According to MACE-MPA-0 (machine-learned potential), InGaNAs (Pmm2) (remark: doubtful: it relaxed to a cell whose proportions differ from the given one's by over 8%) has a volume per atom of 19.2 Å³ per atom.
According to PET-OMat-S (machine-learned potential), In3Al2P5 (R3m) (-1% biaxial strain in the (11-20) plane) has a volume per atom of 23.8 Å³ per atom.
At the r²SCAN+rVV10 level, CaAg2S2 (P-3m1) shows a volume per atom of 20.4 Å³ per atom.
At the GFN1-xTB (tight binding) level, Ge2Si2C (Imm2) (at 4 GPa) shows a volume per atom of 17.8 Å³ per atom.
As measured, WAlO4 (C2/m) at ambient pressure has a volume of 9.78 Å³/atom (diffraction). At the r2SCAN level, WAlO4 (Immm) (at 20 GPa) (remark: doubtful: the cells may differ in a second way, such as a distortion that only some of them made, so their differences needn't come from the stated change) shows a volume per atom of 9.4 Å³ per atom.
At the PET-OMat-S (machine-learned potential) level, Sn5Pb4Si3 (P3m1) shows a volume per atom of 34.4 Å³ per atom.
At the r2SCAN level, TaRu6Al5 (Cmmm) shows a volume per atom of 13.7 Å³ per atom.
Experimentally, unstrained MgCuSb (F-43m) has a volume of 19.55 Å³/atom (diffraction). According to PBEsol, half-Heusler MgCuSb (F-43m) (+1.5% biaxial strain in the (001) plane) has a volume per atom of 19.9 Å³ per atom.